SSiZr (P4/nmm)
functional: AM05
calculated band gap: 0.00 eV
observed: band gap = 0 eV (tetragonal layered, metallic, no gap)

B-O₅Ta₂ (C2/c)
functional: r2SCAN
calculated band gap: 3.60 eV
observed: O5Ta2 (phase not stated): band gap = 3.9 eV

2H-S₂Sn (P3̄m1), +3% biaxial strain in the (0001) plane
functional: GW (G₀W₀@PBE)
calculated band gap: 1.66 eV
observed: unstrained S2Sn (P-3m1): band gap = 2.14 eV (300 K, optical absorption)

GeSeTh (I4/mmm), -1.2% uniaxial strain along [100]
functional: SCAN
calculated band gap: 0.00 eV

W3MoFe8 (P3m1)
functional: PBE
remark: doubtful
calculated band gap: 0.00 eV

InGaAsBi (P3m1)
functional: HSEsol
calculated band gap: 0.00 eV

Mg2Cd4S3Se3 (P3m1), at 4 GPa
functional: r2SCAN
calculated band gap: 1.64 eV

ZrCl3 (P63/mcm), -1% biaxial strain in the (11-20) plane
functional: PBEsol
calculated band gap: 0.00 eV

GeHfN₈Si₄ (Pm)
functional: HSE06
calculated band gap: 4.18 eV

BaO₆SnTi₂ (Fm3̄m)
functional: HSE06
calculated band gap: 2.48 eV

YSc4GaN6 (P4mm)
functional: r2SCAN
calculated band gap: 0.41 eV

GeHfPt (F4̄3m), on the lattice of TiPtGe
functional: HSE06
calculated band gap: 1.83 eV

β-quartz O₂Si
functional: HSE06@PBE
calculated band gap: 7.62 eV
observed: O2Si (phase not stated): band gap = 9.0 eV (300 K)

As₂Se₃, 2D form
functional: r2SCAN
remark: doubtful: it relaxed to a cell whose proportions differ from the given one's by over 8%
calculated band gap: 2.15 eV

C₂MgY₂ (P6̄m2)
functional: r2SCAN
calculated band gap: 0.00 eV

ClCsFK (P4/mmm), on the lattice of CsRbFCl
functional: HSE06@PBE
calculated band gap: 6.05 eV